Calculated properties

| crystal | symmetry | system | functional | theoretical bandgap [eV] | experiment |
|---|---|---|---|---|---|
| hexagonal SiGe | P$\bar{6}$m2 | - | GW (G₀W₀@PBE) | 0.86 | Si0.5Ge0.5 (alloy, amorphous): optical gap = 1.45 eV (film, hydrogenated a-Si,Ge:H, about 50 at.% Ge, glow discharge, Tauc plot) |
| Ga3AlN3Sb | Pmm2 | - | HSE06+D3(BJ)-ATM | 0.00 | - |
| monoclinic GaInS$_{3}$ | Cm | -0.75% biaxial strain in the (010) plane | HSE06@PBE | 1.97 | unstrained GaInS3 (P61): band gap = 2.73 eV (imaging spectroscopic ellipsometry) |
| CdCaCl$_{4}$ | - | 2D slab, -1.5% uniaxial strain in its plane, at right angles to a shortest lattice vector | HSE06 | 5.53 | - |
| trigonal Nb$_{3}$WSe$_{7}$Te | P3m1 | - | r²SCAN+D3(BJ) | 0.00 | - |
| SnSSe | - | sheet, on the lattice of WSSe | HSE03 | 0.00 | - |
| monoclinic Pb$_{4}$SSe$_{2}$Te | Cm | - | PBEsol | 0.32 | - |
| monoclinic SiGeO$_{4}$ | P2$_{1}$ | +3% biaxial strain in the (001) plane, other dimensions held | PBE | 4.15 | - |